First-principles data

r2SCAN+D3(BJ) run on gallium(III) chloride (GaCl3) (space group R-3), pressure: 3 GPa finished: volume = 20.7 Å3/atom; vs measured: GaCl3 (C2/m) at ambient pressure: volume 29.31 Å³/atom (diffraction)
SevenNet-0 (machine-learned potential) run on AlZnZr2 (space group Pmmm) finished: volume = 19.1 Å3/atom
HSE06 run on TaVGe4 (space group C2/m), pressure: 5 GPa finished: volume = 14.7 Å3/atom
PBEsol run on Sn2GeSi2 (space group R-3m), (0001) biaxial strain, ε = +1.6% finished: volume = 26.5 Å3/atom